1. MgZn₃Se₄ (P4̄3m): r²SCAN ΔEf -0.99 eV per atom
2. Bi₄Ge₅Te₁₁ (Cm): r²SCAN+D4 mass density 6.83 g cm⁻³
3. LiIrPtZn (I4/mmm): r²SCAN+rVV10 (remark: the magnetic order is undecided) magnetic moment 0.08 μ_B/atom
4. AuNbS₂ (P6₃/mmc): r²SCAN bulk modulus B 115 GPa
5. BiAlO3 (R-3): r²SCAN+rVV10 mass density 6.70 g cm⁻³, ΔE vs. competing phases 63 meV/atom, cohesive energy of the solid 5.28 eV per atom [experiment: BiAlO3 (perovskite, R3c): density 8.201 g/cm³ (from unit-cell volume)]
6. LuMoN₃ (R3c): r²SCAN+rVV10 mean atomic volume 12.1 Å^3/atom
7. CaCoO(AsO₄) (P1̄), non-spin-polarized: r²SCAN mass density 4.73 g cm⁻³, cohesive energy of the solid 4.84 eV per atom
8. LiAcSe2 (P3m1): HSE calculated energy band gap 3.50 eV
9. AgInTe (Pnma): r²SCAN+rVV10 mass density 7.14 g cm⁻³, cohesive energy of the solid 2.90 eV per atom, N(EF) 0.007 per eV per atom
10. potassium azide (KN₃) (P2/m): r²SCAN mean atomic volume 17.0 Å^3/atom [experiment: KN3 (I4/mcm): volume 16.62 Å³/atom (diffraction)]
11. FeNiSi₂ (P2₁): r²SCAN ΔEf -0.39 eV per atom
12. Mg₃Nb₆O₁₁ (P3̄m1), non-spin-polarized: GGA-PBE mean atomic volume 12.1 Å^3/atom [experiment: Mg3Nb6O11 (P-3m1): volume 11.80 Å³/atom (diffraction)]
13. Y₄Pt₃In₄ (Pbam): the learned potential PET-MAD, at its own relaxed structure and not DFT's MLIP-relaxed volume 22.89 Å^3/atom, MLFF-predicted E_form after MLFF relaxation -0.877 eV per atom, machine-learned force field energy above the hull of competing phases at MLFF-optimised geometries 181 meV/atom
14. copper silver selenide (AgCuSe) (P2₁2₁2₁): r²SCAN mass density 7.78 g cm⁻³, ΔE vs. competing phases 50 meV/atom, cohesive energy of the solid 3.20 eV per atom [experiment: AgCuSe (eucairite): density 7.7 g/cm³]
15. Mn2BiSb (P63/mmc): r²SCAN site magnetic moment (max.) 4.15 μB, magnitude of the spin polarization at the Fermi level 55 %, FM stabilisation energy against the most favourable competing order 57 meV per magnetic atom
16. K₂CuBi (Cmcm): HSE calculated minimum vertical gap between the valence and conduction bands 1.62 eV
17. BiScCl₆ (P6̄): r²SCAN+rVV10 ΔEf -1.78 eV per atom
18. ScTiBe₂Si₂ (P3̄m1): r²SCAN mean atomic volume 13.8 Å^3/atom
19. CsPd₂AuS₄ (Cmmm): HSE calculated energy band gap 1.73 eV
20. K3NiO2 (P42/mnm): r²SCAN calculated minimum vertical gap between the valence and conduction bands 0.88 eV
21. (C2Cl6)(Cl2)2(NH3)2 (P-3m1): r²SCAN+D4 mean atomic volume 22.1 Å^3/atom
22. BiGeTaO₆ (P1̄): r²SCAN+rVV10 mass density 8.83 g cm⁻³, ΔE vs. competing phases 37 meV/atom, cohesive energy of the solid 5.81 eV per atom
23. Fr4TlIBr4 (Cmcm): HSE calculated energy band gap 3.22 eV
24. YReB₂ (Pnma): r²SCAN mean atomic volume 12.6 Å^3/atom
25. BaAg4TeSe2 (Cmcm): r²SCAN+rVV10 magnetic moment 0.00 μ_B/atom
26. Cs₂FeCuH₆ (P3̄m1): r²SCAN site magnetic moment (max.) 0.97 μB, μ_0M_s 0.00 T, FM stabilisation energy against the most favourable competing order -12 meV per magnetic atom
27. TlF (P4/nmm): r²SCAN+rVV10 bulk modulus B 25 GPa [experiment: TlF (Pbcm): bulk modulus 19.1 GPa]
28. CrO(AsO₄) (Cc): r²SCAN ΔEf -1.53 eV per atom
29. Li₂Ag₂SnTe₄ (Ccce): r²SCAN ΔEf -0.47 eV per atom
30. Cs₂NiCl₆ (Fm3̄m): GGA-PBE ΔEf -1.23 eV per atom
31. ZrTi₃Fe₈ (P4̄m2), double counting: fixed, kelvin: 600: PBEsol+DMFT at 600 K with a fixed double counting magnetic-ion contribution to the states at the poorer edge of the DMFT gap (0 if there is no gap or a wide band sets it) 0.0 %
32. Zr₂CuH₂ (I4/mmm): r²SCAN+D3 ΔEf -0.41 eV per atom